Computed values

Calculations on S<sub>8</sub>VW<sub>3</sub> (space group Pmm2) (+2.4% shear strain between [001] and [100]) with r²SCAN+rVV10 yield a density of states within about 0.4 eV of the Fermi energy of 0.222 states/eV per atom. Calculations on a sheet of CuSnO2 (-0.8% uniaxial strain in its plane, at right angles to a shortest lattice vector) with optB86b-vdW (remark: doubtful) yield a density of states within about 0.2 eV of the Fermi energy of 0.238 states/eV per atom. Calculations on rock salt NZr (space group Fm-3m) with DFT (PBE) yield a second-order elastic constant C<sub>44</sub> of 120.6 GPa, a Poisson's ratio (Hill) of 0.248, a longitudinal wave velocity of the polycrystalline aggregate of 7.928 km/s, an aggregate shear-wave velocity V<sub>S</sub> of 4.588 km/s and a θ<sub>D</sub>^el of 659.7 K. In the lab, it shows a C44 of 138 GPa (295 K, neutron scattering), a Poisson's ratio of 0.25 and a Debye temperature of 515 K (calorimetric). Calculations on ordered Ge<sub>0.75</sub>Si<sub>0.25</sub>O<sub>2</sub> (space group R-3) (-1.6% uniaxial strain along [1-100]) with DFT (PBEsol) yield a directional harmonic mean hole mass ⟨1/m<sub>h</sub>*⟩⁻¹ of 0.901 m0, a strain energy of 3.091 meV atom⁻¹ and a σ (uniaxial, tension positive) of -7.406 GPa. Calculations on FeSi-type RuSi with DFT (PBEsol) yield a V/N of 12.9 Å³ per atom. With mBJ, we obtain for AsNbO<sub>4</sub> (space group Cmmm) an electron effective mass m* of 0.32 m0. Calculations on AlO<sub>3</sub>Sc (space group R32) with DFT (PBE) yield a calculated minimum direct band gap of 4.435 eV. With GFN1-xTB (tight binding), we obtain for GeSi2N4 (space group P21/m) (-0.8% uniaxial strain along [010]) a strain energy of 0.717 meV atom⁻¹ and a σ (uniaxial, tension positive) of -2.436 GPa.